DFT results

AM05 gives IrNiCu4 [P4/mmm] a calculated band gap of 0.00 eV. DFT-HSE06 predicts that VMn2 [I4/mmm] has a calculated band gap of 0.00 eV. PBEsol+DMFT predicts that TiPt₂S₂Se₄ [P3m1, No. 156] (at 4 GPa) has a calculated band gap of 0.00 eV. HSEsol gives NbRh3Ga2 [P4/mmm] a calculated band gap of 0.00 eV. DFT-HSE06 predicts that Zn4S2SeTe [I-42m] has a calculated band gap of 2.35 eV. In the lab, KBr (Fm-3m) shows a band gap of 7.3 eV (threshold of recombination-luminescence excitation). DFT-HSE06 gives B1 potassium bromide a calculated band gap of 5.61 eV. Measurements on CuBS2 (I-42d) find a band gap of 3.61 eV (powder, UV-Vis diffuse reflectance). DFT-HSE06 gives CuBS₂ [I4̄2d, No. 122] a calculated band gap of 2.79 eV. evGW0@r2SCAN predicts that CaHN [Pnma] (on the lattice of SrHN) has a calculated band gap of 3.52 eV. DFT-PBEsol predicts that ScTiZr₆Cu₄ [I4mm, No. 107] (-1.2% biaxial strain in the (001) plane) has a calculated band gap of 0.00 eV. r2SCAN+D4 predicts that Cs₄RbAgO₂Te [P4/mmm, No. 123] has a calculated band gap of 1.43 eV. DFT (LDA) gives ordered Mg₀.₅Cd₀.₅Se₀.₂₅Te₀.₇₅ [Fmm2, No. 42] a calculated band gap of 1.15 eV. DFT-HSE06 predicts that ordered Nb₃Al₀.₅Ga₀.₅ [Pm3̄, No. 200] has a calculated band gap of 0.00 eV. DFT-HSE06 predicts that MnNi₂O₆ [P3̄1m, No. 162] has a calculated band gap of 2.25 eV. DFT-r2SCAN predicts that SnZrI₆ [R3̄, No. 148] has a calculated band gap of 1.28 eV. BLYP gives Zr₂Nb₂Zn [I4/mmm, No. 139] a calculated band gap of 0.00 eV. When unstrained ZnSe (cubic, F-43m) is measured, the band gap is 2.6 eV. PBE0-1/3 gives ZnSe (zinc monoselenide) (+3% uniaxial strain along [001], other dimensions held) a calculated band gap of 3.50 eV. PBEsol+U gives Pb₂MnTeO₆ [Fm3̄m, No. 225] (remark: not the ground state) a calculated band gap of 0.94 eV. GW (G₀W₀@HSE06) gives La2ZnPtO6 [R-3] a calculated band gap of 4.11 eV. DFT-HSE06 predicts that La3Sb2S [P-3m1] has a calculated band gap of 0.00 eV. DFT-HSE06 gives LuTi2Ga4 [I4/mmm] a calculated band gap of 0.00 eV. PBEsol+D3(BJ) predicts that ordered Mg₀.₂₅Hg₀.₇₅S₀.₅Te₀.₅ [R3m, No. 160] (+1% biaxial strain in the (0001) plane) has a calculated band gap of 0.00 eV. DD-RSH-CAM predicts that Zn3NCl2I [Pm] has a calculated band gap of 3.48 eV. r2SCAN+SOC predicts that Ca4S3Se [P4/mmm] (at 1.5 GPa) has a calculated band gap of 2.52 eV. HISS+SOC gives Cd₃In₂GaP₃Se₃ [Cm, No. 8] a calculated band gap of 1.80 eV.